{"compound": "rhombohedral yttrium orthoaluminate (YAlO₃)", "space_group": "R3̄c", "method": "DFT (PBEsol)", "harmonic average of the effective mass of holes over crystal directions [m₀]": 0.935}
{"compound": "rhombohedral Co₂Fe₃Pd₂", "space_group": "R3m", "method": "DFT (PBEsol)", "magnetization M [μB per atom]": 1.70}
{"compound": "orthorhombic CoPdSi₂", "space_group": "Pmn2₁", "method": "MACE-MPA-0 (machine-learned potential)", "bulk modulus [GPa]": 172}
{"compound": "Se₄TaW", "system": "two-dimensional crystal", "method": "DFT (PBE)", "formation energy [eV per atom]": -0.67}
{"compound": "2H-germanium", "system": "under uniaxial strain of -0.5% in the [112̄0] direction", "expt.": "unstrained Ge (Fd-3m): volume = 22.63 Å³/atom (298 K, diffraction)", "method": "DFT (PBEsol)", "volume [Å^3/atom]": 22.9}
{"compound": "tetragonal O₂PbSn", "space_group": "P4mm", "system": "under uniaxial strain of +1.5% in the [110] direction", "method": "DFT-LDA", "remark": "doubtful", "harmonic average of the effective mass of holes over crystal directions [m₀]": 2.711}
{"compound": "hexagonal Al₅Co₂", "space_group": "P6₃/mmc", "system": "biaxially strained by -3% in the (0001) plane", "method": "DFT (PBEsol)", "D(E) averaged from about 0.4 eV below to about 0.4 eV above EF [states/eV per atom]": 0.265, "total energy per atom referenced to zero strain [meV atom⁻¹]": 23.78, "average in-plane normal stress (+ tensile, − compressive) [GPa]": -9.885}
{"compound": "CdMg3O4", "space_group": "P3m1", "method": "AM05", "harmonic average of the effective mass of holes over crystal directions [m₀]": 1.096}
{"compound": "cubic GeO₃Sn", "space_group": "Pm3̄m", "method": "DFT (PBEsol)", "theoretical density [g/cm^3]": 6.166, "average distance from each atom to its closest neighbor [Å]": 2.171, "cell length a [Å]": 4.009, "⟨d⟩ from the Sn site to its 6 NNs [Å]": 2.005}
{"compound": "monoclinic nickel phosphorus trisulfide (NiPS₃)", "space_group": "C2/m", "system": "+4.5% [100]/[010] shear strain", "method": "DFT-LDA", "remark": "doubtful: the gap is so narrow that the bands may be inverted", "harmonic average of the effective mass of holes over crystal directions [m₀]": 0.696}
{"compound": "HgZnTe2", "space_group": "P3m1", "system": "+1.5% uniaxial strain along [0001]", "method": "PET-OMat-S (machine-learned potential)", "remark": "without LO-TO splitting", "highest-frequency Γ mode without LO–TO splitting [cm-1]": 155}
{"compound": "face-centered cubic silver", "expt.": "volume = 17.06 Å³/atom (diffraction)", "method": "DFT (PBEsol)", "volume [Å^3/atom]": 16.6}